First-principles data

PbMnF6 [R-3] by BEEF-vdW -> largest spin moment on one atom 2.718 μB
nickel(II) perrhenate [P-3m1], (0001) biaxial strain, ε = +1% by SCAN+rVV10 -> largest spin moment on one atom 1.708 μB, energy relative to the unstrained cell 0.846 meV/atom, mean in-plane stress, positive in tension 0.898 GPa
Pb2Fe2OS2F2 [I4/mmm], under 2 GPa by DFT-HSE06 -> largest spin moment on one atom 3.475 μB
CsAuMnTe2 [Cmme], constrained to the CsAuHgTe2 lattice by DFT-HSE06 -> largest spin moment on one atom 4.676 μB
LiSmS2 [R-3m], shear strain of +2.25% between the [0001] and [11-20] directions by HISS -> largest spin moment on one atom 4.998 μB
CuSiO3 [Pmma], -1.5% uniaxial strain along [010] by rev-vdW-DF2+U (remark: not the ground state) -> largest spin moment on one atom 0.721 μB
Ni2BiPO7 [Cm], constrained to the Ni2VPO7 lattice by DFT-HSE06 -> largest spin moment on one atom 1.742 μB
CuSeO3 [P-1], on the lattice of AgSeO3 by r2SCAN+D3(BJ) (remark: doubtful: it relaxed to a cell whose proportions differ from the given one's by over 8%) -> largest spin moment on one atom 0.658 μB; vs measured: unstrained CuSeO3 (monoclinic, P21/c): ordered moment 0.46 μB (for Cu, 1.5 K, neutron diffraction)
BaMnSO [P21/m] by LDA+U -> largest spin moment on one atom 4.440 μB
Li2ReCl6 [R-3] by DFT-r2SCAN -> largest spin moment on one atom 1.903 μB
CaFeOTe [P2_1/m], constrained to the CaFeOSe lattice by DFT-r2SCAN (remark: doubtful: differences from other cells or methods may come from unequal k-meshes, smearings or other settings) -> largest spin moment on one atom 3.162 μB
CrAlH6 [R-3] by DFT-HSE06 -> largest spin moment on one atom 2.414 μB
Cd3MnSe4 [R3m] by AM05 (remark: not the ground state) -> largest spin moment on one atom 4.300 μB
Ba2NiTeO6 [Fm-3m] by DFT-PBEsol (remark: not the ground state) -> largest spin moment on one atom 1.568 μB
CuSiSO2 [Pmc2_1] by rMS-RPBEl (remark: doubtful: the k-mesh, or the interpolation on it, may be too coarse) -> largest spin moment on one atom 0.262 μB
Ba2RuAlO6 [Fm-3m], shear strain of +1.5% between the [110] and [001] directions by r2SCAN+D3(BJ)-ATM (remark: not the ground state) -> largest spin moment on one atom 1.684 μB, energy relative to the unstrained cell 1.160 meV/atom, shear stress 2.025 GPa
ErHBr2 [P6_3/mmc] by LDA+U -> largest spin moment on one atom 2.949 μB
MnZnS2 [P-4m2], on the lattice of MnZnSe2 by B1WC -> largest spin moment on one atom 4.274 μB
FrMnCl3 [P6_3/mmc] by DD-PBE0 (remark: not the ground state) -> largest spin moment on one atom 4.642 μB
CsOsF6 [R-3] by r2SCAN+D3(BJ)-ATM -> largest spin moment on one atom 1.674 μB
ErPdSb [F-43m] by DFT-HSE06 -> largest spin moment on one atom 3.020 μB
CsRb3Co2O4 [Amm2] by r2SCAN+rVV10 -> largest spin moment on one atom 2.325 μB
nickel metasilicate [R-3], -1.5% uniaxial deformation along [0001] by DFT-PBEsol -> largest spin moment on one atom 1.571 μB, energy relative to the unstrained cell 1.871 meV/atom, uniaxial stress, positive in tension -4.591 GPa
NaLaVO4 [P4/nmm], -2.25% strain along [001], no Poisson relaxation by TM (remark: not the ground state) -> largest spin moment on one atom 0.922 μB
EuY2O4I [P4/mmm], on the lattice of EuSb2O4I by DFT-PBEsol -> largest spin moment on one atom 6.046 μB
GeCu2O4 [C2/c], +2.4% uniaxial strain along [100], other dimensions held by r2SCAN+D3(BJ) -> largest spin moment on one atom 0.683 μB; vs measured: GeCu2O4 (I41/amd): ordered moment 0.89 μB (for Cu, roughly, at 2 K, by neutron diffraction, on a powder)
Na2CoSnI6 [R3] by mTASK -> largest spin moment on one atom 2.618 μB
NbV3Au4 [I4/mmm] by DFT (LDA) (remark: doubtful: the run may have ended in a false, metastable or unconverged electronic or spin state) -> largest spin moment on one atom 0.000 μB
CaVZnF6 [P312], (0001) biaxial strain, ε = +1.2% by DFT-r2SCAN -> largest spin moment on one atom 2.433 μB, energy relative to the unstrained cell 1.107 meV/atom, mean in-plane stress, positive in tension 1.126 GPa
Ag3UO4 [I4/mmm] by DFT-r2SCAN -> largest spin moment on one atom 0.840 μB
chromic fluoride [R-3c] by DFT-HSE06 -> largest spin moment on one atom 2.587 μB; vs measured: ordered moment 3 μB (for Cr, 4.2 K)
AgMnInTe3 [P1], +3% (100) biaxial strain, out-of-plane dimension fixed by r2SCANh -> largest spin moment on one atom 4.472 μB